Simulation summary

[DFT (r2SCAN)] FeCoP (Pnma): direction-averaged coefficient of linear thermal expansion (CLTE) at room temperature = 14.5 ×10⁻⁶ K⁻¹, fully quasi-harmonic thermal expansion coefficient at room temperature = 17.4 ×10⁻⁶ K⁻¹, electronic thermal expansion coefficient α_el = 0.4 ×10⁻⁶ K⁻¹, average Gruneisen parameter at room temperature = 2.13, thermal pressure slope α_V·K_T at room temperature = 7.1 MPa/K, zero-point lattice expansion ΔV/V = 0.81 % of volume
[DFT (r2SCAN)] SrNi2P4 (Fddd): direction-averaged coefficient of linear thermal expansion (CLTE) at room temperature = 10.9 ×10⁻⁶ K⁻¹, linear thermal expansivity α averaged over the range 300–1000 K = 12.1 ×10⁻⁶ K⁻¹, fully quasi-harmonic thermal expansion coefficient at room temperature = 11.5 ×10⁻⁶ K⁻¹, electronic thermal expansion coefficient α_el = 0.1 ×10⁻⁶ K⁻¹, average Gruneisen parameter at room temperature = 1.58, thermal pressure slope α_V·K_T at room temperature = 3.5 MPa/K
[DFT (r2SCAN)] CaZnSn intermetallic (P6₃mc): direction-averaged coefficient of linear thermal expansion (CLTE) at room temperature = 19.3 ×10⁻⁶ K⁻¹, fully quasi-harmonic thermal expansion coefficient at room temperature = 23.0 ×10⁻⁶ K⁻¹, average Gruneisen parameter at room temperature = 1.68, thermal pressure slope α_V·K_T at room temperature = 2.8 MPa/K, zero-point lattice expansion ΔV/V = 0.56 % of volume, equilibrium volume at room temperature = 24.04 Å^3/atom [measured: volume = 23.86 Å³/atom (diffraction)]
[DFT (r2SCAN)] CuBaTe₂O₇ (Ama2): direction-averaged coefficient of linear thermal expansion (CLTE) at room temperature = 9.9 ×10⁻⁶ K⁻¹, linear thermal expansivity α averaged over the range 300–1000 K = 11.2 ×10⁻⁶ K⁻¹, fully quasi-harmonic thermal expansion coefficient at room temperature = 10.3 ×10⁻⁶ K⁻¹, average Gruneisen parameter at room temperature = 1.01, thermal pressure slope α_V·K_T at room temperature = 2.3 MPa/K, zero-point lattice expansion ΔV/V = 0.71 % of volume
[DFT (r2SCAN)] tetragonal In₂S₃: direction-averaged coefficient of linear thermal expansion (CLTE) at room temperature = 9.4 ×10⁻⁶ K⁻¹, linear thermal expansivity α averaged over the range 300–1000 K = 10.0 ×10⁻⁶ K⁻¹, fully quasi-harmonic thermal expansion coefficient at room temperature = 9.7 ×10⁻⁶ K⁻¹, average Gruneisen parameter at room temperature = 1.01, thermal pressure slope α_V·K_T at room temperature = 1.6 MPa/K, zero-point lattice expansion ΔV/V = 0.46 % of volume [measured: linear thermal expansion coefficient = 11.7 10⁻⁶/K (tetragonal beta, ordered-vacancy defect spinel, in the basal plane, 309 to 704 K, temperature-dependent synchrotron powder XRD)]
[DFT (r2SCAN)] LaSi3N5 (P212121): direction-averaged coefficient of linear thermal expansion (CLTE) at room temperature = 4.1 ×10⁻⁶ K⁻¹, linear thermal expansivity α averaged over the range 300–1000 K = 5.4 ×10⁻⁶ K⁻¹, fully quasi-harmonic thermal expansion coefficient at room temperature = 4.1 ×10⁻⁶ K⁻¹, average Gruneisen parameter at room temperature = 1.00, thermal pressure slope α_V·K_T at room temperature = 2.1 MPa/K, zero-point lattice expansion ΔV/V = 0.67 % of volume
[DFT (r2SCAN)] copper titanium sulfide (Cu₄TiS₄) (I4̄2m): direction-averaged coefficient of linear thermal expansion (CLTE) at room temperature = 12.8 ×10⁻⁶ K⁻¹, linear thermal expansivity α averaged over the range 300–1000 K = 13.7 ×10⁻⁶ K⁻¹, fully quasi-harmonic thermal expansion coefficient at room temperature = 13.9 ×10⁻⁶ K⁻¹, average Gruneisen parameter at room temperature = 1.43, thermal pressure slope α_V·K_T at room temperature = 3.1 MPa/K, zero-point lattice expansion ΔV/V = 0.65 % of volume
[DFT (r2SCAN)] alpha-Mg₂C₃: direction-averaged coefficient of linear thermal expansion (CLTE) at room temperature = 8.0 ×10⁻⁶ K⁻¹, linear thermal expansivity α averaged over the range 300–1000 K = 9.8 ×10⁻⁶ K⁻¹, fully quasi-harmonic thermal expansion coefficient at room temperature = 8.2 ×10⁻⁶ K⁻¹, average Gruneisen parameter at room temperature = 0.99, thermal pressure slope α_V·K_T at room temperature = 2.2 MPa/K, zero-point lattice expansion ΔV/V = 1.04 % of volume